rhombohedral V₂O₃ / revPBE / spin moment of V: 1.22 μB; vs expt.: ordered moment = 1.2 μB (for V)
monoclinic sodium vanadium oxide (NaV₂O₄) [C2/c] / PBE+U / spin moment of V: 1.41 μB
orthorhombic potassium vanadium oxide (KV₄O₁₀) [Cmcm] / PBE+D3 / spin moment of V: 0.18 μB
orthorhombic V-Au compound VAu₂ [Cmcm] / revPBE+D3 / spin moment of V: 1.77 μB
1T-VSe2 [P-3m1] / DFT (LDA) / spin moment of V: 0.00 μB
MoPt2-type VPt₂ / SCAN / spin moment of V: 0.98 μB
Magnéli phase V₅O₉ [P1̄] / revPBE+D3 / spin moment of V: 1.22 μB
NaV2O5 [Pmmn] / HSEsol / spin moment of V: 0.38 μB
A15 V3Ge [Pm-3n] / PBE+D3 / spin moment of V: 0.00 μB
cubic aluminum vanadium sulfide (AlV₄S₈) [F4̄3m] / MS2 / spin moment of V: 1.52 μB
V5Si3 [I4/mcm] / BLYP / spin moment of V: 0.00 μB
O3-LiVO₂ / hybrid DFT (HSE06) / spin moment of V: 1.49 μB
cubic ruthenium vanadium germanide (Ru₂VGe) [Fm3̄m] / r²SCAN0 / spin moment of V: 1.13 μB
monoclinic LaVI₅O₁₆ [P2₁/c] / PBE+U / spin moment of V: 0.71 μB
A15 V₃Sn [Pm3̄n] / vdW-DF-cx / spin moment of V: 0.00 μB
cubic V₃Si / r²SCAN+rVV10 / spin moment of V: 0.18 μB
tetragonal Rh-V-Sn compound Rh₂VSn [I4/mmm] / SCAN / spin moment of V: 1.65 μB
GaV4S8 [F-43m] / optB86b-vdW / spin moment of V: 0.43 μB; vs expt.: GaV4S8 (rhombohedral lacunar spinel, R3m): ordered moment = 0.22 μB (for V, 1.5 K, powder neutron diffraction)
rock-salt VN [Fm-3m] / r²SCAN+D4 / spin moment of V: 1.03 μB
calcite-type VBO3 [R-3c] / revTPSS / spin moment of V: 1.56 μB
VCl3 [R-3] / r²SCAN0 / spin moment of V: 1.76 μB
hexagonal V-Co compound VCo₃ [P6₃/mmc] / RPBE / spin moment of V: 0.79 μB / spin moment of Co: 1.00 μB
cubic VO / r²SCAN+rVV10 / spin moment of V: 2.03 μB
D022 VAl₃ / optB88-vdW / spin moment of V: 0.00 μB